First-principles data

Task: estimate the HSE06+D3(BJ) result for Ca₄Se₃ in R3̄m, rhombohedral (remark: doubtful: it includes the strain energy of another functional's geometry).
Answer: E_form -1.94 eV/atom

In the lab, In0.8Ga0.2N (alloy, P63mc) shows a band gap of 0.98 eV (film, 10 K, photoluminescence).
Q: What does HSE06 hybrid DFT give for ordered In₀.₈Ga₀.₂N in I4/m, tetragonal (+0.8% uniaxial strain along [100])?
A: The computed band gap is 1.22 eV.

Task: estimate the r2SCAN meta-GGA result for PtFeMg₂O₆ in R3̄, rhombohedral.
Answer: density of states within about 0.2 eV of the Fermi energy 0.334 states/eV per atom, near-EF spin polarization 86.59 % and maximum local spin moment 3.642 μB

Task: estimate the HISS result for MnPtHf in I4mm, tetragonal.
Answer: density of states within about 0.4 eV of the Fermi energy 0.437 states/eV per atom and maximum local spin moment 4.322 μB

Task: estimate the HSE12s result for In5Zn in Pmma.
Answer: computed band gap 0.00 eV

Task: estimate the r2SCAN meta-GGA result for tantalum (Ta) in Cccm, orthorhombic (remark: doubtful).
Answer: lattice constant c 14.65 Å

Q: What does rev-vdW-DF2 give for Ga3AlTeSe3 in P3m1 (+0.5% biaxial strain in the (0001) plane)?
A: The atomic volume is 26.6 Å³ per atom.

Q: What does optPBE-vdW give for FeMoSc in Imma, orthorhombic (remark: doubtful: it includes the strain energy of another functional's geometry)?
A: The E_form is -0.11 eV/atom.

Q: What does HSE06 hybrid DFT give for Ag₃CeSb₂ in P3̄m1, trigonal?
A: The maximum local spin moment is 0.992 μB.

Q: What does DFT (PBEsol) give for ScMgNaI₆ in P312, trigonal?
A: The atomic volume is 36.1 Å³ per atom.

Q: What does revTPSS give for InMo in P4/nmm (remark: doubtful)?
A: The mean Fermi speed is 4.922 10⁵ m/s.

Task: estimate the OFR2 result for ordered ZrRhSb₀.₂₅As₀.₇₅ in P4̄3m, cubic (-1.5% uniaxial strain along [001]) (remark: doubtful).
Answer: electron effective mass 0.35 mₑ

Q: What does DFT (PBEsol) give for PbCo₄Mn₃ in P4/mmm, tetragonal?
A: The magnetization M is 1.63 μ_B/atom.

Task: estimate the DFT (PBEsol) result for Sn₂PbSrO₆ in I4̄2m, tetragonal (+1.5% biaxial strain in the (100) plane).
Answer: strong optical absorption onset E_onset at 10 μm⁻¹ 3.245 eV, R at 589 nm 19.67 %, index of refraction n for 589 nm light 2.594, optical extinction coefficient at a wavelength of 589 nm 0.013, index of refraction n for 193 nm light 1.942 and optical extinction coefficient at a wavelength of 193 nm 1.259

Q: What does HSE06+BSE give for C₄H₁₂F₄O₂Se₂Sn₂ in P1̄, triclinic (+2.4% uniaxial strain along [100])?
A: The binding energy of the first direct exciton is 1.665 eV, the excitation energy of the lowest-lying bright excitonic state is 3.381 eV and the n at 589 nm including e–h interaction is 1.919.

Task: estimate the DFT (PBEsol) result for ordered Cs₀.₅Na₀.₅ZnP in P4mm, tetragonal.
Answer: E_form -0.39 eV/atom

Task: estimate the DFT (PBEsol) result for Zr₂CuSb₃ in P4̄m2, tetragonal.
Answer: K0 104 GPa

Q: What does r2SCAN meta-GGA give for NaCs₂SbClF₅ in I4mm, tetragonal (remark: doubtful)?
A: The directional harmonic mean hole mass ⟨1/mh*⟩⁻¹ is 3.970 mₑ.

Task: estimate the DFT (PBEsol) result for ZrZnPbAl in Pmmm (-0.8% biaxial strain in the (001) plane) (remark: doubtful).
Answer: mean Fermi speed 5.791 10⁵ m/s

Task: estimate the rVV10 result for C₁₈H₁₀F₂N₂O₄ in P1̄, triclinic (remark: without LO-TO splitting).
Answer: maximum zone-center phonon frequency (no LO-TO splitting) 3162 1/cm

Task: estimate the EAM (force field) result for NiPdPtFe₅ in Immm, orthorhombic.
Answer: K0 149 GPa

Q: What does r2SCAN meta-GGA give for SrCoPdO6 in P-31m (-1% uniaxial strain along [0001])?
A: The computed band gap is 0.00 eV.

Task: estimate the DFT-LDA result for AgCu2GaTe4 in I-42m.
Answer: density of states within about 0.2 eV of the Fermi energy 0.609 states/eV per atom

Q: What does MACE-MPA-0 (machine-learned potential) give for Al₂PtEu in R3m, rhombohedral?
A: The Debye temperature from elastic wave velocities is 256.7 K.

Q: What does r2SCAN meta-GGA give for ordered Hf₀.₇₅Ti₀.₂₅S₁.₂₅Se₀.₇₅ in P3m1, trigonal (remark: doubtful: it includes the strain energy of another functional's geometry)?
A: The E_form is -1.66 eV/atom.

Q: What does DFT-LDA give for ordered Ba₀.₅Sr₀.₅GaF₅ in C2, monoclinic?
A: The electron effective mass is 0.57 mₑ.

Task: estimate the optPBE-vdW result for YCoZn4 in F-43m (at 5 GPa) (remark: doubtful: the gap is so narrow that the bands may be inverted).
Answer: electron effective mass 0.85 mₑ

Q: What does CHGNet 0.3.0+D3(BJ) (machine-learned potential) give for GaAlZn₄O₇ in P6₃/mmc, hexagonal (+3% biaxial strain in the (0001) plane, other dimensions held)?
A: The strain energy per atom is 22.11 meV per atom and the average of the two in-plane principal stresses (tension taken as positive) is 9.758 GPa.

Q: What does vdW-DF-cx give for AlAuMg₂Te₄ in I4̄2m, tetragonal?
A: The elastic modulus C13 is 37.35 GPa, the elastic modulus C33 is 52.61 GPa, the elastic modulus C44 is 16.41 GPa, the polycrystalline Poisson's ratio ν (Hill average) is 0.372, the speed of sound (longitudinal, polycrystalline) is 3.402 km/s and the polycrystalline transverse sound velocity is 1.536 km/s.

Task: estimate the TASK result for ordered Cd₀.₅Zn₀.₅Te in P4̄m2, tetragonal.
Answer: strong optical absorption onset E_onset at 10 μm⁻¹ 3.183 eV, R at 589 nm 22.16 %, index of refraction n for 589 nm light 2.779, optical extinction coefficient at a wavelength of 589 nm 0.014, index of refraction n for 193 nm light 1.880 and optical extinction coefficient at a wavelength of 193 nm 1.921

Task: estimate the HSE06 hybrid DFT result for Pb2Zn2S3Te in Amm2 (at 2 GPa).
Answer: computed band gap 0.79 eV

Q: What does DFT (PBEsol) give for Ru5Pt4Mn in P4/mmm (remark: not the ground state; doubtful)?
A: The ρ_calc is 16.25 g/cm3, the average nearest-neighbour interatomic distance is 2.633 Å, the unit cell dimension a is 2.680 Å, the lattice constant c is 19.06 Å and the ⟨dNN⟩ (Ru site, 12-fold coordination) is 2.687 Å.